DFT results

CaCsP (space group P4/nmm) (+0.5% biaxial strain in the (001) plane) was studied in PBEsol (remark: without LO-TO splitting), where its highest Γ-point phonon frequency equals 242 cm-1.

Within r²SCAN, Cd2Au5Ag (space group I4/mmm) (on the lattice of AgAu5In2) (remark: without LO-TO splitting) is found to have a highest Γ-point phonon frequency of 143 cm-1.

PdTa2 (space group P4/nmm) (+0.75% shear strain between [001] and [100]) was studied in PET-OMAD-S (machine-learned potential) (remark: without LO-TO splitting), where its highest Γ-point phonon frequency equals 186 cm-1.

Within PBEsol, TiTa3CN3 (space group P4mm) (remark: without LO-TO splitting) is found to have a highest Γ-point phonon frequency of 656 cm-1.

Within r²SCAN, InNiRhCd (space group F-43m) (remark: without LO-TO splitting) is found to have a highest Γ-point phonon frequency of 189 cm-1.

ThCr2Si2-type SrCo2Si2 (space group I4/mmm) (-1% biaxial strain in the (001) plane) was studied in MACE-MPA-0 (machine-learned potential) (remark: without LO-TO splitting), where its highest Γ-point phonon frequency equals 330 cm-1.

CdAg2GeSe3Te (space group Cm) was studied in PET-OMat-S (machine-learned potential) (remark: without LO-TO splitting), where its highest Γ-point phonon frequency equals 240 cm-1.

Within PBEsol, MgSiF6 (space group Fm-3m) (remark: without LO-TO splitting) is found to have a highest Γ-point phonon frequency of 734 cm-1.

Within PET-MAD-S 1.6+D3(BJ) (machine-learned potential), Cu2BaGeSe4 (space group I222) (remark: without LO-TO splitting) is found to have a highest Γ-point phonon frequency of 274 cm-1.

Ba2Br5 (space group Ibam) was studied in r²SCAN (remark: without LO-TO splitting), where its highest Γ-point phonon frequency equals 152 cm-1.

Within PBEsol, AgBa2P (space group R-3m) (remark: without LO-TO splitting) is found to have a highest Γ-point phonon frequency of 198 cm-1.

Within PBEsol, GaScIn2N4 (space group Cm) (+1% biaxial strain in the (100) plane) (remark: without LO-TO splitting) is found to have a highest Γ-point phonon frequency of 586 cm-1.

Within PBEsol, ZnO (remark: without LO-TO splitting) is found to have a highest Γ-point phonon frequency of 530 cm-1. When it is measured, the highest zone-centre phonon is 551.7 cm⁻¹ (single crystal, 10 K, inelastic neutron scattering).

Within HSE06+D3, BTe (space group P-3m1) (remark: without LO-TO splitting) is found to have a highest Γ-point phonon frequency of 1011 cm-1.

Within r²SCAN, LaK3Br6 (space group C2/m) (remark: without LO-TO splitting) is found to have a highest Γ-point phonon frequency of 165 cm-1.

fergusonite NbLuO4 (space group C2/c) (+2.4% uniaxial strain along [100]) was studied in r²SCAN (remark: without LO-TO splitting), where its highest Γ-point phonon frequency equals 801 cm-1.

Within PBEsol, ordered Ca3Si0.5Ge0.5O (space group Imm2) (at 2 GPa) (remark: without LO-TO splitting) is found to have a highest Γ-point phonon frequency of 405 cm-1.

Within PET-MAD-S 1.6 (machine-learned potential), Ir7Cd (space group Fm-3m) (remark: without LO-TO splitting) is found to have a highest Γ-point phonon frequency of 229 cm-1.

Within PBEsol, CoNiZr4 (space group I422) (remark: without LO-TO splitting) is found to have a highest Γ-point phonon frequency of 209 cm-1.

Within PBEsol, ordered AuIn0.5Ga0.5S2 (space group I-4) (on the lattice of Ag2InGaS4) (remark: without LO-TO splitting) is found to have a highest Γ-point phonon frequency of 323 cm-1.

Within PET-OMat-S (machine-learned potential), InPd2Mn (space group Fm-3m) (at 10 GPa) (remark: without LO-TO splitting) is found to have a highest Γ-point phonon frequency of 205 cm-1.

Cu5Pd (space group Cmmm) was studied in HISS (remark: without LO-TO splitting), where its highest Γ-point phonon frequency equals 233 cm-1.

HfSe2 (space group R-3m) was studied in rev-vdW-DF2 (remark: without LO-TO splitting), where its highest Γ-point phonon frequency equals 211 cm-1.

HfBaP2 (space group R-3m) was studied in PET-OMat-S (machine-learned potential) (remark: without LO-TO splitting), where its highest Γ-point phonon frequency equals 313 cm-1.